{"formula": "Sn2ZnBeAs4", "sg": "I-4, No. 82", "xc": "DFT-PBEsol", "ΔEf [eV atom⁻¹]": -0.2}
{"formula": "Pd3Mg2Sb", "sg": "P-3m1, No. 164", "case": "-2.4% biaxial strain in the (0001) plane", "xc": "PET-MAD-S 1.6 (machine-learned potential)", "lowest zone-centre optic mode frequency (negative when imaginary) [cm-1]": 85.84}
{"formula": "SnCdS2", "sg": "Amm2, No. 38", "xc": "r2SCAN+rVV10", "density [g/cc]": 5.432, "average nearest-neighbor distance [Å]": 2.630, "a-axis length [Å]": 3.940, "b lattice parameter [Å]": 3.913, "cell length c [Å]": 11.71, "mean distance between the cadmium site and the 5 closest atoms [Å]": 2.741}
{"formula": "Li2PtCa", "sg": "P4/mmm, No. 123", "case": "on the lattice of CaPtAu2", "xc": "DFT-PBEsol", "lowest zone-centre optic mode frequency (negative when imaginary) [cm-1]": 54.13}
{"formula": "ferroelectric LiNbO3", "sg": "R3c", "case": "+2.4% uniaxial strain along [0001], other dimensions held", "xc": "r2SCAN+D3(BJ)-ATM+SOC", "computed Eg [eV]": 3.9, "expt.": "unstrained LiNbO3 (ferroelectric, congruent, R3c): optical gap 3.94 eV (UV-VIS absorption)"}
{"formula": "Cd2OSe", "sg": "P3m1", "case": "at 1 GPa", "xc": "DFT-PBEsol", "mean atomic volume [Å³/atom]": 21}
{"formula": "ZnHg3CdSe5", "sg": "R3m, No. 160", "xc": "DFT-HSE06", "computed Eg [eV]": 0.3}
{"formula": "GaSrN", "sg": "P4/nmm, No. 129", "xc": "mBEEF", "mean atomic volume [Å³/atom]": 19}